1. Ta3Ag (Pm-3m): r2SCAN meta-GGA ΔHf 0.31 eV/atom
2. MgPbSe2 (R-3m): PW91 ΔHf -0.90 eV/atom
3. TiNb2 (P-3m1): DFT (PBEsol) N(E) within ~0.2 eV of EF 1.428 states/eV per atom, Fermi-surface average of vF 2.787 10⁵ m/s, Voigt–Reuss–Hill shear modulus 39.41 GPa, VRH Young's modulus 109.2 GPa, second-order elastic constant C11 207.6 GPa, second-order elastic constant C12 146.2 GPa
4. InAl2As2Sb (I-4m2), using the InAl2P2Sb cell parameters: DFT (PBEsol) electron band mass 0.15 m_e
5. Ga2AlN3 (P3m1), (0001) in-plane biaxial strain of +3%: DFT (PBE) calculated band gap 1.75 eV; vs experiment: Ga2AlN3 (alloy, P63mc): band gap 4.09 eV (film, photoluminescence peak)
6. CsCl-type SrCd: PBE+SOC ΔHf -0.36 eV/atom
7. La3Cd2Hg (P-3m1): DFT-LDA (remark: doubtful: it includes the strain energy of another functional's geometry) mixing energy relative to LaCd and LaHg in the Pm-3m structure 0.123 meV/atom
8. L10 AuCu: DFT (PBEsol) bulk modulus B 175 GPa; vs experiment: AuCu (alloy, Fm-3m): bulk modulus 163 GPa ((C11+2C12)/3 from measured elastic constants)
9. YInN2 (R-3m): DFT (PBEsol) electron band mass 0.34 m_e
10. MgAgSn (F-43m), on the lattice of MgCuSn: DFT-LDA N(E) within ~0.2 eV of EF 0.306 states/eV per atom, Fermi-surface average of vF 11.02 10⁵ m/s
11. hexagonal close-packed zinc, (0001) in-plane biaxial strain of +1.2%: DFT (PBEsol) relative change in the (0001) interplanar spacing -1.478 %
12. CoSi (P213), on the lattice of TcSi: DFT (PBEsol) calculated band gap 0.00 eV
13. Na2Te (Fm-3m), -3% uniaxial strain along [001], other dimensions held: PET-OMat-S (machine-learned potential) energy difference ΔE with respect to the unstrained lattice 2.969 meV/atom, uniaxial stress (+ tensile, − compressive) -0.996 GPa
14. GaAl2N3 (I4/mmm), -0.75% biaxial strain in the (100) plane: CHGNet 0.3.0 (machine-learned potential) volume per atom 8.9 Å^3/atom
15. 1T-tin disulfide, (0001) in-plane biaxial strain of -1.6%: GW (G₀W₀@PBE) calculated minimum direct energy gap 2.642 eV; vs experiment: unstrained SnS2 (P-3m1): smallest direct gap 2.88 eV (optical measurement)
16. platinum, at 5 GPa: DFT (PBEsol) length of lattice vector a 3.896 Å, ρ 21.91 g/cm3, average nearest-neighbor distance ⟨dNN⟩ 2.755 Å, shortest bond length from Pt to its first coordination sphere 2.755 Å, maximum distance from Pt to its first-shell neighbors 2.755 Å, dilatation ΔV/V -1.646 %; vs experiment: Pt (cubic, Fm-3m) at ambient pressure: density 21450 kg/m³ (293 K); Pt (face-centered cubic, Fm-3m) at ambient pressure: a = 3.923 Å
17. SnSi3 (P-4m2): DFT (PBEsol) second-order elastic constant C44 56.30 GPa, VRH Poisson's ratio 0.244, Vickers hardness HV from an empirical formula 7.087 GPa, longitudinal acoustic velocity (polycrystalline average) 6.179 km s⁻¹, aggregate shear-wave velocity VS 3.595 km s⁻¹, ΘD (elastic) 416.3 K
18. KZnSb (P-6m2): PET-MAD-S 1.6 (machine-learned potential) lattice thermal conductivity at 300 K, averaged over x, y and z 4.290 W/(m·K), phonon thermal conductivity κph in the plane normal to c at 300 K 5.801 W/(m·K), phonon thermal conductivity along the c-axis at 300 K 1.266 W/(m·K), average κL at 300 K (isotopically pure) 4.387 W/(m·K)
19. aluminum nitride (F-43m): GW (G₀W₀@PBE) calculated band gap 4.74 eV; vs experiment: band gap 5.34 eV (zincblende)
20. CaAlSiH (P3m1), using the SrAlSiH cell parameters: GLLB-SC calculated minimum direct energy gap 1.843 eV
21. NiPtCu2 (I4/mmm): optB88-vdW ΔHf -0.05 eV/atom
22. Be (P63/mmc): DFT (PBEsol) (remark: doubtful) ρab (phonon-limited, 300 K) 3.112 uOhm cm; vs experiment: resistivity 3.12 μΩ cm (in the basal plane, 298 K)
23. copper dialuminide (P4/mmm), using the IrAl2 cell parameters: r2SCAN meta-GGA N(E) within ~0.2 eV of EF 0.310 states/eV per atom, Fermi-surface average of vF 10.33 10⁵ m/s, ħω_p (directional average) 7.814 eV, ωp (basal plane) 7.574 eV, intraband plasma energy for polarisation parallel to the c axis 8.272 eV, direction-averaged ρλ 9.514 10⁻¹⁶ Ω m²
24. cadmium telluride, (110) in-plane biaxial strain of -0.5%: DFT (PBEsol) ρ 5.831 g/cm3, average nearest-neighbor distance ⟨dNN⟩ 2.809 Å, shortest bond length from Cd to its first coordination sphere 2.809 Å, maximum distance from Cd to its first-shell neighbors 2.812 Å, relative change in the (110) interplanar spacing 0.470 %; vs experiment: unstrained CdTe (F-43m): density 5.85 g/cm³ (polycrystal, hot-pressed)